Calculated properties

| Compound | Space group | System | experiment | Method | Remark | Result |
|---|---|---|---|---|---|---|
| Se1 Te1 W1 | P-6m2 | - | - | rev-vdW-DF2 | - | a 3.416 Å; lattice parameter c 27.22 Å; ρ_calc 9.426 g/cm3; mean nearest-neighbour (NN) spacing 2.630 Å; minimum distance from Se to its nearest neighbors 2.562 Å; longest Se–X distance (X = first-shell neighbor) 2.570 Å |
| Cr1 F12 K4 Pt1 | R-3m | under biaxial strain of +0.5% in the (0001) plane | - | PBE | - | net magnetic moment μ 0.1 μB per atom |
| hexagonal Ni2In | - | - | - | LDA | - | DOS within ~0.2 eV of E_F 0.657 states/eV per atom |
| Ge2 Si3 Sn1 | P3m1 | - | - | PET-MAD-S 1.6 (machine-learned potential) | - | lowest Γ-point phonon frequency excluding acoustic modes (imaginary reported as negative) 37.64 cm-1 |
| TaWMoSi6 | Cm | - | - | LDA | - | cell volume per atom 13 Å3/atom |
| O4 Ta1 Y1 | I-4m2 | - | O4 Ta1 Y1 (P2/c): volume = 12.22 Å³/atom (diffraction) | r2SCAN+rVV10 | - | cell volume per atom 15 Å3/atom |
| Al2NP | P-4m2 | Pm order with 67% unlike pairs | - | r2SCAN | doubtful: it includes the strain energy of another functional's geometry | relative energy E_rel (reference: R3m ordering) -66.18 meV per atom |
| TaSiC2 | P3m1 | - | - | PBE | - | cell volume per atom 13 Å3/atom |
| O6 Pb1 Sr1 Zr2 | I-42m | - | - | RPBE | doubtful | electron effective mass m* 0.51 mₑ |
| ordered Sn0.2Ge0.8S0.4Se0.6 | R3m | +2% (10-10) biaxial strain, out-of-plane dimension fixed | - | PET-OMat-S (machine-learned potential) | - | strain energy per atom 4.293 meV per atom; mean biaxial stress (tension positive) 1.389 GPa |
| As1 Hf1 P1 V1 | Imm2 | in the unit cell of TaVAsP | - | vdW-DF-cx | - | net magnetic moment μ 0.0 μB per atom |
| Ag1 As1 Hg1 Te3 | Cc | - | - | SevenNet-l3i5 (machine-learned potential) | without LO-TO splitting | top zone-centre optical mode 174 cm-1 |